1. KCoSe2 in R3m: DFT-r2SCAN calculated E_gap 0.98 eV
2. monoclinic La₂C₂P₄ClF in Pm: vdW-DF2 calculated E_gap 0.31 eV
3. orthorhombic Nb-Mo-Pt-Cu compound NbMo₅PtCu in Pmm2: HSE12s+SOC calculated E_gap 0.00 eV
4. In2SbAs in P3m1: DFT-HSE06 calculated E_gap 0.00 eV [experiment: InAs0.50Sb0.50 (alloy, zinc blende, F-43m): band gap 0.11 eV (film, 5 K, magneto-infrared transmission)]
5. cubic spinel cadmium indium oxide, [001] axis strained uniaxially by -0.5%: DFT-HSE06 calculated E_gap 2.54 eV
6. hcp hafnium metal, biaxially strained by +0.5% in the (101̄0) plane: DFT-r2SCAN calculated E_gap 0.00 eV [experiment: unstrained Hf (hcp, P63/mmc): band gap 0 eV (a metal, no gap)]
7. Mg2SnGeS6 in R3: DD-PBE0 calculated E_gap 1.91 eV
8. trigonal GaB₂As₃ in P3m1: DFT-HSE06 calculated E_gap 0.72 eV
9. orthorhombic BaSrSb₂O₄Cl₂ in Amm2: r2SCAN+D3(BJ)-ATM calculated E_gap 3.47 eV
10. rhombohedral In₅N₄P in R3m, [0001] axis strained uniaxially by -0.75%: DFT-HSE06 calculated E_gap 0.00 eV
11. monoclinic Sn₂Si₂Ge in Cm: DFT-HSE06 calculated E_gap 0.57 eV
12. rhombohedral CdGaSbTe in R3m, +2.25% biaxial strain parallel to (0001), zero out-of-plane strain: DFT (LDA) calculated E_gap 0.00 eV